Computed values

Calculations on Fe$_{3}$Ni$_{3}$Se$_{8}$ [C2/m] (biaxially strained by -4.5% in the (001) plane) with DFT (LDA) yield a calculated energy gap of 0.00 eV.
Calculations on WMoS$_{2}$Se$_{2}$ [P3m1] ((0001) in-plane biaxial strain of +3%, no out-of-plane cell relaxation) with HSE06@PBE yield a calculated energy gap of 1.00 eV. Experimentally, WMoS2Se2 (alloy, P63/mmc) has an optical gap of 1.74 eV (nanostructure, UV-Vis absorbance).
With DFT (LDA), we obtain for AlBNP [P-6m2] (remark: without LO-TO splitting) a top zone-centre optical mode of 1037 1/cm.
With PET-OMat-S (machine-learned potential), we obtain for InN [F$\bar{4}$3m] (uniaxial strain ∥ [110]: -1.5%) a volume per atom of 16.0 A^3/atom. In the lab, unstrained InN (P63mc) shows a volume of 15.39 Å³/atom (diffraction).
With hybrid DFT (HSE06), we obtain for Sr$_{3}$HfZr$_{2}$O$_{9}$ [P4/mmm] (cell parameters taken from Sr$_{3}$HfTi$_{2}$O$_{9}$) a calculated min. direct gap of 5.372 eV.
Calculations on Os$_{6}$Al$_{2}$C [P4/mmm] (cell parameters taken from Fe$_{6}$Al$_{2}$C) with DFT-PBEsol yield an average nearest-neighbour interatomic distance of 2.146 Å and a mean distance between the Os site and its first-shell neighbors of 2.410 Å.
Calculations on Pt2Ge [P63/mmc] (at 20 GPa) with DFT (r2SCAN) yield a length of lattice vector a of 4.223 Å, a ρ$_{calc}$ of 18.04 g/cm3, an average nearest-neighbour interatomic distance of 2.545 Å and an average distance from the Ge site to its 3 nearest neighbors of 2.438 Å.
With DFT-PBE, we obtain for ordered Ge$_{0.5}$Sn$_{0.5}$O$_{2}$ [Cmmm] a formation enthalpy of -1.58 eV/atom.
With PBE+D3(BJ), we obtain for InAlN2 [P3m1] (P3m1 order with 12% unlike pairs) (remark: doubtful: it includes the strain energy of another functional's geometry) a formation enthalpy of -0.61 eV/atom.
Calculations on Pd$_{2}$Co$_{3}$ [R$\bar{3}$m] (biaxially strained by +0.8% in the (001) plane) with DFT-PBEsol yield a volume per atom of 12.4 A^3/atom.
With DFT-PBEsol, we obtain for fluorite-type PtAl2 [Fm-3m] a volume per atom of 17.2 A^3/atom. In the lab, it shows a volume of 17.20 Å³/atom (diffraction).
With DFT-PBEsol, we obtain for Y$_{2}$O$_{2}$Te [I4/mmm] (biaxially strained by -1% in the (001) plane) a strain perpendicular to the (001) plane of 0.651 %.
With PET-OMAD-S (machine-learned potential), we obtain for AuAg2Bi2 [Cmce] (+2.4% biaxial strain in the (100) plane, other dimensions held) a strain energy of 13.86 meV/atom and an average in-plane stress (tensile positive) of 3.845 GPa.
With DFT (LDA), we obtain for CuAlCl$_{2}$Br$_{2}$ [Cm] a calculated energy gap of 1.45 eV. Experimentally, CuAlCl2Br2 (alloy, P-42c) has an optical gap of 4.39 eV (diffuse reflectance onset).
Calculations on Li$_{2}$RhGaO$_{4}$ [P$\bar{3}$m1] with optB86b-vdW yield a calculated min. direct gap of 0.680 eV.
With DFT-PBE, we obtain for AsNbO4 [Pnna] a length of lattice vector a of 5.533 Å, a unit-cell parameter b of 11.87 Å, a c of 5.094 Å, a ρ$_{calc}$ of 4.604 g/cm3 and an average nearest-neighbour interatomic distance of 1.840 Å.